Simulation summary

ZnBiPTe (space group No. 166) (-0.5% isotropic strain within the (0001) plane) was studied in PET-OMat-S+D3(BJ) (machine-learned potential), where its strain energy per atom equals 0.415 meV atom⁻¹ and its average in-plane stress (tensile positive) equals -0.530 GPa. CrV2TiN4 (space group No. 65) was studied in DFT-PBEsol (remark: doubtful), where its net magnetic moment μ equals 0.04 μ_B/atom. Rh8Cu (space group I4/mmm) was studied in DFT-r2SCAN, where its unit-cell parameter a equals 8.024 Å, its lattice parameter c equals 3.791 Å, its calculated density equals 12.07 g/cm3 and its avg. NN distance r_NN equals 2.664 Å. Within r2SCAN+D3(BJ), Nb2MoWSe8 (space group Pm) (+2% biaxial strain in the (001) plane) is found to have a volume of 21.8 Å³ per atom. Al4Ir5W (space group No. 123) was studied in DFT-r2SCAN, where its DOS near E_F (about ±0.2 eV) equals 0.210 states/eV per atom. Within DFT-HSE06, ZnMgSSe (space group No. 160) is found to have a calculated minimum direct energy gap of 2.803 eV. Ni7Sn (space group P-6m2) (-1.2% biaxial strain in the (0001) plane) was studied in SevenNet-0 (machine-learned potential), where its strain energy per atom equals 3.673 meV atom⁻¹ and its average in-plane stress (tensile positive) equals -4.298 GPa. Within PET-OMat-S (machine-learned potential), AgNbO3 (space group R-3) is found to have a volume of 14.1 Å³ per atom. Measurements on AgNbO3 (Pbcm) find a volume of 12.15 Å³/atom (292 K, diffraction). Co6Hf2C (space group No. 225) (FM state) was studied in HLE17, where its DOS near E_F (about ±0.2 eV) equals 0.459 states/eV per atom, its spin polarisation in the vicinity of the Fermi level equals -74.47 % and its maximum local spin moment equals 0.457 Bohr magnetons. Cr2FeGaN (space group P4/mmm) was studied in DFT-r2SCAN, where its C13 equals 64.54 GPa, its C33 equals 295.2 GPa, its C44 equals 36.31 GPa, its maximum local spin moment equals 2.395 Bohr magnetons, its Poisson's ratio (Hill) equals 0.256 and its polycrystalline longitudinal elastic wave velocity v_l equals 5.115 km s⁻¹. InRhIrTi (space group No. 119) was studied in DFT (LDA), where its DOS near E_F (about ±0.2 eV) equals 0.308 states/eV per atom and its Fermi velocity averaged over the Fermi surface equals 6.074 10⁵ m/s. Within PBEsol+DMFT, Co2Pt3Mo3 (space group No. 25) is found to have a maximum dynamically screened moment of a d shell in the paramagnetic state of 0.755 Bohr magnetons, an instantaneous d-shell moment (maximum over sites) of 1.776 Bohr magnetons and a mass enhancement factor of 1.729.